{"compound": "CoSnGe", "space_group": "P21, no. 4", "method": "DFT-r2SCAN", "volume per atom [A^3/atom]": 20.6}
{"compound": "Gd3TiO6", "space_group": "R-3", "method": "r²SCAN+U", "volume per atom [A^3/atom]": 14.4}
{"compound": "Ga3Bi5", "space_group": "P3m1, no. 156", "method": "r²SCAN+rVV10", "volume per atom [A^3/atom]": 32.6}
{"compound": "NdYSc2O6", "space_group": "I-4m2, no. 119", "method": "DFT-r2SCAN", "volume per atom [A^3/atom]": 15.6}
{"compound": "MgCo", "space_group": "Fd-3m, no. 227", "method": "DFT-r2SCAN", "volume per atom [A^3/atom]": 15.2, "observed": "volume = 15.57 Å³/atom (diffraction)"}
{"compound": "Zr6MnRu3Zn2O2", "space_group": "R-3m, no. 166", "method": "DFT-r2SCAN", "volume per atom [A^3/atom]": 15.6}
{"compound": "LaMnAlO4", "space_group": "Pca21", "method": "r²SCAN+U", "volume per atom [A^3/atom]": 11.8}
{"compound": "Mg3IrO6", "space_group": "R-3, no. 148", "method": "DFT-r2SCAN", "volume per atom [A^3/atom]": 10.8}
{"compound": "LaBi3O6", "space_group": "I-42m, no. 121", "method": "r²SCAN+rVV10", "volume per atom [A^3/atom]": 17.7}
{"compound": "FeCo2Ga4", "space_group": "P4/mmm, no. 123", "method": "DFT-r2SCAN", "volume per atom [A^3/atom]": 13.2}
{"compound": "NH4CrCl3", "space_group": "Cc, no. 9", "method": "r²SCAN+rVV10", "volume per atom [A^3/atom]": 14.1}
{"compound": "EuNi3N3", "space_group": "P6/mmm, no. 191", "method": "DFT-r2SCAN", "volume per atom [A^3/atom]": 12.0}
{"compound": "Fe3AlN4", "space_group": "P-43m, no. 215", "method": "DFT-r2SCAN", "volume per atom [A^3/atom]": 10.9}
{"compound": "MgMn3CoNi3", "space_group": "P4/nmm, no. 129", "method": "DFT-r2SCAN", "volume per atom [A^3/atom]": 12.4}
{"compound": "TaPd2Se4", "space_group": "Pbam, no. 55", "method": "r²SCAN+rVV10", "volume per atom [A^3/atom]": 20.5}
{"compound": "Zn2Au2O3", "space_group": "P-1", "method": "DFT-r2SCAN", "volume per atom [A^3/atom]": 13.3}
{"compound": "V4PoTe3", "space_group": "Pmm2, no. 25", "method": "r²SCAN+rVV10", "volume per atom [A^3/atom]": 23.3}
{"compound": "Mo4B", "space_group": "P42/mnm", "method": "DFT-r2SCAN", "volume per atom [A^3/atom]": 13.6}
{"compound": "NiCu2GeP4", "space_group": "P1", "method": "r²SCAN+rVV10", "volume per atom [A^3/atom]": 15.6}
{"compound": "Ca7Ni20H23", "space_group": "I4/mmm, no. 139", "method": "DFT-PBEsol", "volume per atom [A^3/atom]": 9.0}
{"compound": "SrZnSn5", "space_group": "R3m, no. 160", "method": "DFT-r2SCAN", "volume per atom [A^3/atom]": 32.2}
{"compound": "IrWO5", "space_group": "Pnna", "method": "r²SCAN+rVV10", "volume per atom [A^3/atom]": 11.1}
{"compound": "MnHfF8", "space_group": "P42/mmc", "method": "DFT-r2SCAN", "volume per atom [A^3/atom]": 15.8}
{"compound": "ScVIr5SnB2", "space_group": "Pmc21, no. 26", "method": "DFT-r2SCAN", "volume per atom [A^3/atom]": 13.8}